Computed values

## tetragonal MgZn2O3 (I4/mmm)
M08-SO results
calculated width of the largest electronic gap close to E_F: 6.757 eV
calculated energy gap between occupied and unoccupied states: 6.757 eV
lab value: MgZn2O3 (alloy, P63mc): band gap 3.99 eV (film, optical transmission)

## monoclinic Ti3ZnAl (C2/c), indium-on-aluminum substitution, 1 in 6
PBEsol results
DOS near E_F (about ±0.4 eV): 0.940 states/eV per atom

## Y2Ni3Cu (P63/mmc), (10-10) surface, 4.4 Å film
LDA results
DOS near E_F (about ±0.2 eV): 0.955 states/eV per atom

## rhombohedral InGa3P2As2 (R3m)
GAM results
calculated energy gap between occupied and unoccupied states: 0.128 eV

## Mg3Sc4Al (P4/mmm), (110) surface, 7.4 Å film
r2SCAN results
E_surf: 1.24 J/m2

## orthorhombic Rb4Zn2PbSn (Amm2), neutral tin vacancy defect, 32-atom cell, from the pure elements
r2SCAN results
formation energy: 2.16 eV

## monoclinic Sn2Si5GeC2 (Cm)
r2SCAN results
mean shortest distance from Si to any other atom: 2.042 Å
mean shortest distance from Ge to any other atom: 2.386 Å

## monoclinic YIr3 (C2/m), neutral hydrogen interstitial, 36-atom cell
BEEF-vdW results
DOS near E_F (about ±0.4 eV): 0.867 states/eV per atom

## cubic ScHfPtPd (F-43m), neutral palladium vacancy defect, 32-atom cell
r2SCAN results
DOS near E_F (about ±0.4 eV): 0.771 states/eV per atom

## tetragonal PdZrSb2 (P4/nmm), (100) slab, 8.5 Å film
r2SCAN results
work function Φ: 4.45 eV

## trigonal Sn3Pt2S8Se2 (P3m1), arsenic-on-sulfur substitution (site 5 of 8), 1 in 24
PET-MAD-S 1.6+D3(BJ) (machine-learned potential) results
energy of substitution: 0.55 eV

## monoclinic Cd5SSe2Te2 (Cm), (010) slab, 8.8 Å film
mBEEF results
electron affinity χ: 4.11 eV